Q: What does r2SCAN0 give for Lu2C2N4O [C2/c]?
A: The calculated band gap is 5.9 eV.

Task: estimate the r2SCAN result for Ca3SiO [Pnma] (-0.75% uniaxial strain along [100]).
Answer: volume 21 Å³ per atom
Experimentally, unstrained Ca3SiO (Pnma) has a volume of 20.98 Å³/atom (diffraction).

Task: estimate the LAK result for BaCuPS4 [I-4] (remark: doubtful).
Answer: hole mass (harmonic mean over directions) 3.174 m_e

Q: What does LDA give for PbH3BCl5NSi [P2_1/m]?
A: The calculated smallest direct gap is 4.682 eV.